DFT results

Cs2MoOF5 (space group I4mm, No. 107), -1.2% isotropic strain within the (001) plane / DFT-r2SCAN / mean atomic volume: 20.9 Å3/atom
alpha-GeSe (space group Pnma), -1% uniaxial strain along [010] / DFT (LDA) / mean atomic volume: 21.7 Å3/atom; vs experiment: unstrained GeSe (Pnma): volume 22.57 Å³/atom (diffraction)
rhombohedral potassium niobate (space group R3m, No. 160), [11-20]–[1-100] shear strain: +3% / r2SCAN+D3(BJ)-ATM / softest optical mode frequency at q = 0 (negative if unstable): 165.2 1/cm / ε_∞ (isotropic average): 4.939 / static refractive index n(0) averaged over directions: 2.222; vs experiment: unstrained KNbO3 (Amm2): electronic permittivity 4.69, refractive index 2.33 (at 633 nm)
BaSr3Mg2Sb4 (space group Cm) / MACE-MPA-0 (machine-learned potential) / E_f: -0.89 eV per atom
Cs2MgH4 (space group I4/mmm, No. 139) / DFT-r2SCAN / softest optical mode frequency at q = 0 (negative if unstable): 61.44 1/cm
Rb2SCl4I2 (space group I4/mmm) / DFT-r2SCAN / mean atomic volume: 32.2 Å3/atom
magnesium metasilicate (MgSiO3) (space group C2/m, No. 12), biaxially strained by +2.4% in the (001) plane, cell otherwise fixed / optB88-vdW / energy difference ΔE with respect to the unstrained lattice: 11.19 meV atom⁻¹ / average in-plane normal stress (+ tensile, − compressive): 6.940 GPa
Pb6CdSe7 (space group I4/mmm, No. 139) / DFT-HSE06 (remark: without LO-TO splitting) / highest optical phonon frequency at Γ: 183 1/cm
BaCu2BP (space group I4mm, No. 107) / vdW-DF / density of states within about 0.2 eV of the Fermi energy: 0.433 states/eV per atom
ordered Hf0.25Zr0.75WN (space group I4mm, No. 107) / DFT-r2SCAN / softest optical mode frequency at q = 0 (negative if unstable): 119.4 1/cm
Mo2GaC (space group R3m, No. 160) / DFT-PBEsol (remark: without LO-TO splitting) / highest optical phonon frequency at Γ: 663 1/cm
NiCuAg3 (space group Cm, No. 8) / EAM (force field) / mean atomic volume: 15.2 Å3/atom
Ni3In2Ge (space group P6/mmm, No. 191), at the lattice parameters of Ni3In2Sn / DFT-HSE06 (remark: without LO-TO splitting) / highest optical phonon frequency at Γ: 251 1/cm
YTiCu (space group P4/nmm), on the lattice of YScCu / DFT-PBEsol / density of states within about 0.2 eV of the Fermi energy: 1.022 states/eV per atom / electron spin polarization in an energy window around E_F: 8.47 % / max. atomic spin moment m_s: 0.191 Bohr magnetons
ordered Hf0.5Ti0.5Fe2 (space group F-43m, No. 216) / DFT-PBEsol (remark: doubtful) / mean atomic volume: 12.9 Å3/atom
MgLu2HfO6 (space group R-3) / DD-RSH-CAM / computed direct band gap: 7.267 eV
lithium phosphate (Li3PO4) (space group P-3m1, No. 164) / r2SCAN+D3(BJ) / computed direct band gap: 6.369 eV; vs experiment: Li3PO4 (Pnma): optical gap 8.37 eV (single crystal, 78 K, optical absorption edge at K = 100 cm-1)
MgYScPt2 (space group I-4m2, No. 119) / DFT-HSE06 (remark: without LO-TO splitting) / highest optical phonon frequency at Γ: 346 1/cm
YSc2Ga2N5 (space group R-3m) / DFT-PBEsol / C13: 102.2 GPa / C33: 395.4 GPa / C44: 78.96 GPa / Poisson's ratio (Voigt–Reuss–Hill average): 0.311 / polycrystalline P-wave velocity: 7.429 km/s / v_t (polycrystal): 3.893 km/s
CrB-type YGe, +1.6% isotropic strain within the (001) plane / DFT-PBEsol / density of states within about 0.2 eV of the Fermi energy: 0.483 states/eV per atom / mean Fermi velocity ⟨v_F⟩: 4.672 10⁵ m/s / energy difference ΔE with respect to the unstrained lattice: 6.108 meV atom⁻¹ / average in-plane normal stress (+ tensile, − compressive): 2.772 GPa
Mg2Al2S3Te2 (space group P-3m1, No. 164), -0.8% isotropic strain within the (0001) plane / MACE-MPA-0+D3(BJ) (machine-learned potential) (remark: without LO-TO splitting) / highest optical phonon frequency at Γ: 552 1/cm
ordered InGaGeTe1.5Se1.5 (space group Amm2, No. 38) / PET-MAD-S 1.6 (machine-learned potential) / highest zone-center phonon frequency of the computed cell: 180.5 1/cm
Sn2Y2Cu2As3P (space group Cm) / DFT-PBEsol / mean atomic volume: 22.0 Å3/atom
Zr3In2Al (space group P4/mmm, No. 123) / DFT-r2SCAN / unit-cell edge length a: 3.113 Å / unit-cell parameter c: 13.03 Å / density ρ: 6.974 g/cm3 / average distance from each atom to its closest neighbor: 3.041 Å
NbZrCu2 (space group P4mm, No. 99) / DFT-r2SCAN / density ρ: 8.000 g/cm3 / average distance from each atom to its closest neighbor: 2.651 Å / unit-cell edge length a: 3.234 Å / unit-cell parameter c: 6.177 Å / average distance from the Nb site to its 5 nearest neighbors: 2.688 Å
Ba3InO (space group Pm-3m, No. 221) / DFT-PBEsol / unit-cell edge length a: 5.417 Å / density ρ: 5.671 g/cm3 / average distance from each atom to its closest neighbor: 2.933 Å
Rh2Cu3 (space group I4/mmm, No. 139) / TASK (remark: doubtful) / magnetic moment per atom: 0.33 μB/atom
NaICl2 (space group C2/c, No. 15) / r2SCAN+D4 / m_e*: 0.95 m0
Lu3CuO6 (space group P-1, No. 2), +3% [100] uniaxial strain / DFT-HSE06 / mean atomic volume: 12.4 Å3/atom
chalcopyrite ZnSiSb2 / optB88-vdW (remark: doubtful: the gap is so narrow that the bands may be inverted) / hole eff. mass (directional harmonic avg.): 0.044 m0
La6Te4SO (space group C2/m, No. 12), P = 8 GPa / r2SCAN+D4 / density of states within about 0.4 eV of the Fermi energy: 0.502 states/eV per atom
CrAu2Pd (space group P4/mmm, No. 123) / DFT-r2SCAN / density of states within about 0.4 eV of the Fermi energy: 0.596 states/eV per atom / electron spin polarization in an energy window around E_F: 73.63 % / max. atomic spin moment m_s: 3.892 Bohr magnetons